Simulation summary

crystal & symmetry & system & measured & theory & result \\
\hline
orthorhombic Cu$_{2}$NiO$_{4}$ & Imma, no. 74 & double counting: following, kelvin: 600 & - & PBEsol+DMFT at 600 K & smaller of the magnetic-ion shares of the valence and conduction band edge states in DMFT, taken as 0 when no gap exists or a wide band sets it 0.0 % \\
orthorhombic LaPtIn$_{2}$ & Cmcm, no. 63 & - & - & DFT-PBE & ρ 9.67 g/cm^3; formation energy with respect to competing phases 13 meV atom⁻¹; energy of cohesion 4.36 eV/atom; density of states at the Fermi level 0.77 per eV per atom \\
Ta9Re2Ni2C7 & I4/mmm & - & - & DFT-r2SCAN & volume per atom 12.1 A^3/atom \\
monoclinic Fe$_{4}$SiO$_{5}$(PO$_{4}$)F & P2/m, no. 10 & - & - & a test of r2SCAN+U's magnetic order (no splitting calculated) & average altermagnetic spin splitting (HSE06) 0.000 eV \\
tetragonal Sr$_{2}$CoFeO$_{6}$ & P4/mmm, no. 123 & - & SrFe0.5Co0.5O3 (alloy, Pm-3m): saturation moment per atom 0.604 μB & DFT-r2SCAN & total magnetic moment per atom 0.63 μ_B/atom \\
orthorhombic RbVF$_{4}$ & Cmcm, no. 63 & - & - & r2SCAN+U & total magnetic moment per atom 0.00 μ_B/atom \\
CdI2-type magnesium dibromide & P-3m1, no. 164 & - & - & G₀W₀@r2SCAN & calculated difference between the direct and fundamental G0W0 band gaps without excitonic effects 0.00 eV \\
rhombohedral Ta$_{2}$Re$_{2}$Ga & R-3m, no. 166 & - & - & DFT-r2SCAN & G 112 GPa; Young's modulus E 291 GPa \\
cubic MnNi$_{4}$Sb & F-43m, no. 216 & - & - & DFT-r2SCAN & max. atomic moment 3.98 μB; saturation magnetisation μ_0M_s 0.78 T; magnitude of the spin polarisation P at the Fermi energy 37 %; energy of the lowest non-ferromagnetic order relative to the ferromagnetic state 92 meV per magnetic atom \\
Na2FeO3 & C2 & - & - & DFT-HSE06 & total magnetic moment per atom 0.00 μ_B/atom \\
FeCoPt2 & I4/mmm & - & - & r2SCAN+rVV10 & ΔH$_{f}$ -0.29 eV/atom \\
Cs2MnCl6 & Fm-3m & - & - & r2SCAN+U & total magnetic moment per atom 0.00 μ_B/atom \\
tetragonal YSc$_{2}$TiN$_{4}$ & I4/mmm, no. 139 & - & - & DFT-r2SCAN & bulk modulus B$_{0}$ 215 GPa \\
rhombohedral barium zirconium borate & R-3, no. 148 & - & - & DFT-HSE06 & calculated minimum direct band gap 6.05 eV \\
tetragonal Rh$_{2}$MnGe & I4/mmm, no. 139 & - & - & DFT-r2SCAN & ΔH$_{f}$ -0.55 eV/atom \\
corundum-type dicobalt trioxide & - & - & - & DFT-r2SCAN & G 170 GPa; Young's modulus E 424 GPa \\